{"compound": "full-Heusler Ba2AuSb", "system": "+4.5% (001) biaxial strain", "method": "DFT-HSE06", "calculated min. direct gap [eV]": 1.292}
{"compound": "Rb2K2SeS", "space_group": "Pmn21", "system": "+0.5% biaxial strain in the (010) plane", "method": "TASK", "calculated min. direct gap [eV]": 4.917}
{"compound": "BaCu2Se2", "space_group": "I4/mmm", "method": "DFT-HSE06", "calculated min. direct gap [eV]": 1.264, "expt.": "BaCu2Se2 (Pnma): optical gap = 1.8 eV (roughly, at room temperature, by optical transmission and diffuse reflectance, on a polycrystal)"}
{"compound": "Pb4SnSe2Te3", "space_group": "R3m, rhombohedral", "method": "DFT-HSE06", "calculated min. direct gap [eV]": 0.615}
{"compound": "Al5P2AsN2", "space_group": "I-4m2, tetragonal", "system": "at 6 GPa", "method": "r2SCAN+D4", "calculated min. direct gap [eV]": 2.096}
{"compound": "SnMoS2Se2", "space_group": "P-6m2, hexagonal", "system": "lattice parameters set to TiMoS2Se2 values", "method": "HISS", "calculated min. direct gap [eV]": 1.721}
{"compound": "rock salt CaO", "method": "DFT-HSE06", "calculated min. direct gap [eV]": 5.679, "expt.": "smallest direct gap = 7.08 eV (assigned to Γ though others put the least direct gap at X, at an unstated temperature)"}
{"compound": "Sr2CdAsSb", "space_group": "Cmc21, orthorhombic", "system": "+1.5% (010) biaxial strain", "method": "DFT-HSE06", "calculated min. direct gap [eV]": 0.877, "strain energy per atom [meV atom⁻¹]": 3.517, "half-trace of the in-plane stress tensor (compression negative) [GPa]": 1.167}